Measurements on unstrained SrCO3 (strontianite, Pnma) find a static permittivity of 8.85 (at 167 kHz). r²SCAN+D3(BJ)-ATM gives strontium carbonate in R3m (-1% uniaxial strain parallel to [1-100]) a static permittivity of 7.6.
HSEsol predicts that CdPb2SeTe2 in I-4m2 has a computed band gap of 1.40 eV.
DFT (r2SCAN) predicts that YScAgIn in F-43m has a density of states within about 0.2 eV of the Fermi level of 0.709 states/eV per atom, a mean Fermi velocity of 2.886 10⁵ m/s, a Drude plasma energy (mean over directions) of 2.943 eV and a resistivity times mean free path, ρλ (mean over directions) of 20.57 10⁻¹⁶ Ω m².
DFT (PBEsol) predicts that RhPtNiAl3 in P3m1 (-4.5% biaxial strain in the (0001) plane) has a volume of 12.6 Å³ per atom.
DFT (PBEsol) gives Hf2GeAs3 in P-4m2 a volume of 18.2 Å³ per atom.
DFT (PBEsol) predicts that Al4N3P in P-43m (+0.75% biaxial strain in the (001) plane) has a volume of 12.7 Å³ per atom.
DFT (PBEsol) predicts that Nb2Cu in P21/m has a volume of 15.5 Å³ per atom.
optB88-vdW gives Cs2GeCl5I in I4mm a hole mass (harmonic mean over directions) of 1.117 m_e.
DFT (PBEsol) gives MgCdZn2O4 in R3m a bulk modulus of 124 GPa.
HSE06+D3(BJ) predicts that LuH2Cl in R-3m has an elastic constant C13 of 9.93 GPa, an elastic constant C33 of 56.10 GPa, an elastic constant C44 of 13.19 GPa and a Poisson's ratio (Hill average) of 0.235.
DFT (LDA) gives ZrTaSi in P4/nmm (remark: doubtful: it includes the strain energy of another functional's geometry) an energy of formation of -0.74 eV per atom.
Measurements on NiO (Fm-3m) find a volume of 9.08 Å³/atom (diffraction). DFT (PBEsol) gives NiO in R-3m a volume of 8.7 Å³ per atom.